Calculated properties

r²SCAN gives SmTiPt6(113) in P4/mmm, #123 a work function φ of 4.5 eV.

HSE06 predicts that scheelite-type praseodymium(III) arsenate (remark: 4f levels left out) has a calculated min. direct gap of 6.30 eV.

r²SCAN gives SrNi3Sb2 in C2/m, #12 a volume per atom of 19 A^3/atom.

r²SCAN predicts that a He interstitial in RbIr2Sb2 in I4/mmm, #139 has a He binding energy (one added atom) of -0.65 eV, a V(host + one He atom) − V(host) of 9.6 Å³ and a M_tot(host cell + one He atom) − M_tot(host cell) of 0.00 Bohr magnetons.

r²SCAN+rVV10 gives strontium selenate in P21/c, #14 a volume per atom of 14 A^3/atom. In experiments on it, the volume is 14.52 Å³/atom (diffraction).

r²SCAN gives the (110) surface of Bi2(SeO3)2(SeO4) in C2/c, #15 a r²SCAN adsorption energy E_ads of molecularly adsorbed H2 of -0.06 eV.

r²SCAN predicts that a dilute Ca dopant in rock-salt zirconium mononitride in Fm-3m, #225 has a ΔH_sol(Ca) of -1.99 eV, a Ca solution enthalpy at saturation of 0.13 eV and a lattice volume change per dissolved calcium atom of 2.9 Å³.

r²SCAN gives Sr7Mn4AlSb4O24 in P1, #1 (remark: the magnetic order is undecided) a largest site-resolved magnetic moment of 3.64 Bohr magnetons, a μ_0M_s of 0.01 T, an absolute value of the spin polarization at EF of 46 % and a magnetic energy difference ΔE = E_other − EFM (lowest-energy other order) of -7 meV per magnetic atom.

r²SCAN predicts that NbWSi in Pnma, #62 has a calculated energy band gap of 0.0 eV.

r²SCAN predicts that manganese nickel nitride antiperovskite has a bulk modulus B0 of 137 GPa.

r²SCAN gives the (111) surface of SnSi23 in Pm-3n a surface energy σ of 0.9 J m⁻².

r²SCAN predicts that ZrCoGe in Pnma, #62 has a largest site-resolved magnetic moment of 1.19 Bohr magnetons, a μ_0M_s of 0.00 T, an absolute value of the spin polarization at EF of 0.00 % and a magnetic energy difference ΔE = E_other − EFM (lowest-energy other order) of -11 meV per magnetic atom.

r²SCAN predicts that RhPd2 in P-3m1, #164 has a ρ of 11.90 g/cm³, an E_hull (compound itself excluded from the hull) of 57 meV atom⁻¹, an atomisation energy per atom of 4.49 eV/atom and an electronic density of states at the Fermi level N(EF) of 1.18 per eV per atom.

LDA predicts that the (210) surface of NbPdSi in Pnma has a work function φ of 4.9 eV.

OFR2 gives Hf2TiN3 in P-3m1, #164 a ρ of 11.41 g/cm³ and an electronic density of states at the Fermi level N(EF) of 0.34 per eV per atom.

r²SCAN gives WSi15C16(001) in Cm, #8 a surface energy σ of 2.4 J m⁻².

r²SCAN predicts that mullite-type Bi2Fe4O9 has an elongation ratio of the Wulff shape of 1.23, a flatness of the Wulff polyhedron of 1.027, an area-weighted mean surface energy from the Wulff construction of 0.92 J m⁻², a nanoparticle formation energy (size 5 nm) of -1.454 eV/atom and a Wadell sphericity of the Wulff polyhedron of 0.93.

r²SCAN gives CuRh2O4 in I41/amd, #141 a shear modulus G of 48 GPa and a Young's modulus of elasticity of 132 GPa.

r²SCAN gives Bi6MoO12 in R-3 a ρ of 8.76 g/cm³, an E_hull (compound itself excluded from the hull) of 30 meV atom⁻¹ and an atomisation energy per atom of 4.26 eV/atom.

HSE06 predicts that ZnBeTe2 in I-42d, #122 has a calculated energy band gap of 2.8 eV.

r²SCAN predicts that SrCu2Ga2 in I4/mmm, #139 has a volume per atom of 19 A^3/atom.

r²SCAN gives Ti5Zn2Al in I4/mmm (remark: the magnetic order is undecided) a largest site-resolved magnetic moment of 0.57 Bohr magnetons, a μ_0M_s of 0.21 T and an absolute value of the spin polarization at EF of 1 %.

r²SCAN gives LiTc3As2 in C2/m, #12 a net magnetization of 0.0 μB/atom.

HSE06 predicts that Bi3AsSe3 in P21/m, #11 has a calculated min. direct gap of 0.85 eV and a calculated electronic band gap Eg with SOC included of 0.26 eV.

G₀W₀@r²SCAN predicts that AgGa3As2Te2 in P-4m2 has a calculated G₀W₀ quasiparticle band gap of 0.77 eV.

HSE06 predicts that RaTi2O5 in Pnma has an E_form of -3.2 eV/atom.

r²SCAN gives Zr3Pb in I-4, #82 a net magnetization of 0.0 μB/atom.

r²SCAN gives Sr3Ga3Ge2TaO14(21-31) in P321, #150 a surface energy σ of 1.2 J m⁻².

r²SCAN+U predicts that SrCuF4 in I4/mcm, #140 has a shear modulus G of 27 GPa and a Young's modulus of elasticity of 73 GPa.

r²SCAN+rVV10 predicts that In5SnSb3Te in C2221, #20 has an E_form of -0.2 eV/atom.

r²SCAN gives Hf24ZrSi7O64 in P-42m, #111 a ρ of 9.12 g/cm³, an E_hull (compound itself excluded from the hull) of 65 meV atom⁻¹ and an atomisation energy per atom of 7.49 eV/atom.

r²SCAN predicts that Al4SiC4 in Pnma, #62 has a bulk modulus B0 of 181 GPa. As measured, Al4SiC4 (P63mc) has a bulk modulus of 182 GPa (powder, 295 K, energy-dispersive synchrotron X-ray diffraction to 6 GPa).